{"compound": "B1 hafnium nitride", "method": "r²SCAN+rVV10, from the Fermi surface", "average plasma frequency [eV]": 9.40, "measured": "HfN (Fm-3m): plasma energy = 8.01 eV (film, 295 K, Drude-Lorentz fit to published optical spectra)"}
{"compound": "Ni25Si9", "space_group": "P-3", "method": "r²SCAN, from the Fermi surface", "average plasma frequency [eV]": 2.32}
{"compound": "Zr3N2 (zirconium nitride)", "space_group": "R-3c", "method": "r²SCAN, from the Fermi surface", "average plasma frequency [eV]": 3.06}
{"compound": "L21 GaNi2Ti", "method": "r²SCAN, from the Fermi surface", "average plasma frequency [eV]": 4.11}
{"compound": "Pu2Ni3Si (plutonium nickel silicide)", "space_group": "P6_3/mmc", "method": "r²SCAN, from the Fermi surface", "average plasma frequency [eV]": 1.60}
{"compound": "intermetallic YFe5Al7", "space_group": "Imm2", "method": "r²SCAN, from the Fermi surface", "average plasma frequency [eV]": 3.05}
{"compound": "Y2Cu3Si (yttrium copper silicide)", "space_group": "P2_1/m", "method": "r²SCAN, from the Fermi surface", "average plasma frequency [eV]": 3.25}
{"compound": "intermetallic HfIr3", "space_group": "Pm-3m", "method": "r²SCAN, from the Fermi surface", "average plasma frequency [eV]": 5.94}
{"compound": "ThCr2Si2-type Co2LaSi2", "method": "r²SCAN, from the Fermi surface", "average plasma frequency [eV]": 3.50}
{"compound": "intermetallic Co7Ni3", "space_group": "Amm2", "method": "r²SCAN, from the Fermi surface", "average plasma frequency [eV]": 6.22}
{"compound": "Ni2TiIn", "space_group": "Fm-3m", "method": "r²SCAN, from the Fermi surface", "average plasma frequency [eV]": 3.96}
{"compound": "FeAl5", "space_group": "I4/mcm", "method": "r²SCAN, from the Fermi surface", "average plasma frequency [eV]": 2.68}
{"compound": "holmium tritelluride", "space_group": "Cmcm", "method": "r²SCAN+rVV10, from the Fermi surface", "average plasma frequency [eV]": 6.04}
{"compound": "intermetallic CeCr2Al20", "space_group": "Fd-3m", "method": "r²SCAN, from the Fermi surface", "average plasma frequency [eV]": 2.70}
{"compound": "intermetallic Ta2W5", "space_group": "R-3m", "method": "r²SCAN, from the Fermi surface", "average plasma frequency [eV]": 6.11}
{"compound": "intermetallic Ho2Rh3Ga", "space_group": "R-3m", "method": "r²SCAN, from the Fermi surface", "average plasma frequency [eV]": 3.89}
{"compound": "Ta5Mo3", "space_group": "Im-3m", "method": "r²SCAN, from the Fermi surface", "average plasma frequency [eV]": 7.32}
{"compound": "LuNi2 Laves phase", "space_group": "Fd-3m", "method": "r²SCAN, from the Fermi surface", "average plasma frequency [eV]": 3.33}
{"compound": "Heusler Co2SiV", "method": "r²SCAN, from the Fermi surface", "average plasma frequency [eV]": 3.48}
{"compound": "intermetallic ZrRh2Cu", "space_group": "P4/mmm", "method": "r²SCAN+rVV10, from the Fermi surface", "average plasma frequency [eV]": 4.35}
{"compound": "intermetallic GdPd2Al3", "space_group": "P6/mmm", "method": "r²SCAN, from the Fermi surface", "average plasma frequency [eV]": 4.86}
{"compound": "intermetallic Co2FeAl", "space_group": "Fm-3m", "method": "r²SCAN, from the Fermi surface", "average plasma frequency [eV]": 5.71}
{"compound": "Sm2Rh2Cu", "space_group": "Immm", "method": "r²SCAN+rVV10, from the Fermi surface", "average plasma frequency [eV]": 4.07}
{"compound": "LaIr2Al9", "space_group": "I41/amd", "method": "r²SCAN, from the Fermi surface", "average plasma frequency [eV]": 2.44}
{"compound": "intermetallic Ir3Cu", "space_group": "R-3m", "method": "r²SCAN, from the Fermi surface", "average plasma frequency [eV]": 7.61}
{"compound": "HfCuGe", "space_group": "Pnma", "method": "r²SCAN, from the Fermi surface", "average plasma frequency [eV]": 3.28}
{"compound": "Rh5InAl4", "space_group": "P4/mmm", "method": "r²SCAN, from the Fermi surface", "average plasma frequency [eV]": 4.61}
{"compound": "L12 InNi3", "method": "r²SCAN, from the Fermi surface", "average plasma frequency [eV]": 4.52}
{"compound": "Fe3Al8", "space_group": "C2/c", "method": "r²SCAN, from the Fermi surface", "average plasma frequency [eV]": 1.45}
{"compound": "intermetallic FeCo4Al", "space_group": "P3m1", "method": "r²SCAN, from the Fermi surface", "average plasma frequency [eV]": 6.21}